First-principles data

Crystal  Space group  Method  Heat of formation [eV per atom]  experiment
PtCo2La6  P-31m  r2SCAN+rVV10  -0.20  -
Ag2GeSbSe4  Pmn21  r2SCAN+rVV10  -0.16  -
half-Heusler MnPdSb  F-43m  DFT (r2SCAN)  -0.48  -
ZrPdPt  Cmcm  DFT (r2SCAN)  -0.99  -
RuAgCa2O6  R3  DFT (r2SCAN)  -1.74  -
TiSb  Cmcm  DFT (r2SCAN)  -0.54  TiSb (P63/mmc): formation enthalpy -127 kJ/mol (give or take 0.025, at 298 K, by direct synthesis calorimetry)
Sc2HBr3  C2/m  r2SCAN+rVV10  -1.50  -
Mg3PdIn  C2/m  DFT (r2SCAN)  -0.37  -
IrK2CsO4  I4/mmm  DFT (r2SCAN)  -1.33  -
NbNiZn  Pmma  DFT (r2SCAN)  -0.20  -
Hf3PdAl3Si2  P-62m  DFT (r2SCAN)  -0.67  -
Ag2SnTe3  Cmc21  r2SCAN+rVV10  -0.11  -
SnAl4Ga3Ba2  P-4m2  DFT (r2SCAN)  -0.40  -
Ga2NbZr3C2  P3m1  DFT (r2SCAN)  -0.77  -
InHf2C  R3m  DFT (r2SCAN)  -0.79  -
Hf2Co2Ir2ZnIn  P-4m2  DFT (r2SCAN)  -0.55  -
Au3Pd2Fe  P-1  DFT (r2SCAN)  -0.08  -
Sc3Co  Immm  DFT (r2SCAN)  -0.11  -
C22H32CuF2N4O6  P-1  r2SCAN+rVV10  -0.35  -
MnYb2H6  Fm-3m  DFT (r2SCAN)  -0.58  -
C26H36CoN2O14  P-1  r2SCAN+rVV10  -0.47  -
Fe4SrGe6  I-42m  DFT (r2SCAN)  -0.03  -
Zn4CuFe  Cmmm  DFT (r2SCAN)  0.00  -
AuWNb14  Cmmm  DFT (r2SCAN)  -0.03  -